Computed values

r2SCAN run on Y2RuIn (space group P4/mmm) finished: V/N = 23.2 Å³ per atom
r2SCAN+rVV10 run on Sn3Te (space group P4/mmm) finished: V/N = 29.5 Å³ per atom
r2SCAN run on Pd-Au-Ga compound PdAu6Ga (space group I4/mmm, tetragonal) finished: V/N = 16.9 Å³ per atom
r2SCAN+rVV10 run on lanthanum indium telluride La3InTe6 (space group Cmc21, orthorhombic) finished: V/N = 36.6 Å³ per atom
r2SCAN+rVV10 run on cesium potassium platinum phosphide CsKPtP2 (space group Cmcm, orthorhombic) finished: V/N = 27.7 Å³ per atom
r2SCAN run on Mo-Mn-Ir compound MoMnIr2 (space group P4/mmm, tetragonal) finished: V/N = 14.1 Å³ per atom
r2SCAN+U+rVV10 run on cesium copper bromide Cs3CuBr5 (space group I422, tetragonal) finished: V/N = 37.8 Å³ per atom
r2SCAN run on palladium selenide Pd3Se (space group Cmcm, orthorhombic) finished: V/N = 16.7 Å³ per atom
r2SCAN run on lanthanum copper silicide La3CuSi2 (space group Pnma, orthorhombic) finished: V/N = 26.4 Å³ per atom
r2SCAN+rVV10 run on Fr5CuO2Te (space group P4/mmm, tetragonal) finished: V/N = 38.9 Å³ per atom
r2SCAN run on ScMnGe2 (space group Pbam) finished: V/N = 16.7 Å³ per atom
r2SCAN run on Cr-Ni-Rh compound Cr5NiRh6 (space group Immm, orthorhombic) finished: V/N = 13.3 Å³ per atom
r2SCAN+U run on cobalt plutonium oxide CoPuO4 (space group Cmmm, orthorhombic) finished: V/N = 12.1 Å³ per atom
r2SCAN run on scandium zirconium ruthenium telluride Sc3Zr3RuTe2 (space group P-62m, hexagonal) finished: V/N = 21.4 Å³ per atom
r2SCAN run on Ca-Sc-Ag-Au compound CaScAgAu (space group P4mm, tetragonal) finished: V/N = 21.9 Å³ per atom
r2SCAN+U run on FeGaF5 (space group C2/m) finished: V/N = 12.5 Å³ per atom
r2SCAN run on C40 vanadium disilicide finished: V/N = 12.5 Å³ per atom; vs experimental value: volume = 12.82 Å³/atom (diffraction)
r2SCAN+U run on NiMn3(PO4)4 (space group Pm, monoclinic) finished: V/N = 11.1 Å³ per atom
r2SCAN run on Nb-Ni-Ir compound Nb2NiIr5 (space group Amm2, orthorhombic) finished: V/N = 14.5 Å³ per atom
r2SCAN+rVV10 run on sodium yttrium protactinium selenide Na3Y2PaSe6 (space group C2/m, monoclinic) finished: V/N = 25.4 Å³ per atom
r2SCAN+rVV10 run on Cs3ICl6 (space group Pbam) finished: V/N = 35.4 Å³ per atom
r2SCAN run on strontium copper indium sulfide SrCu2InS4 (space group I-42m, tetragonal) finished: V/N = 20.9 Å³ per atom
r2SCAN+rVV10 run on zirconium indium antimonide ZrInSb (space group P4/nmm, tetragonal) finished: V/N = 24.4 Å³ per atom
r2SCAN run on Fe-Al compound Fe5Al2 (space group R-3m, rhombohedral) finished: V/N = 12.2 Å³ per atom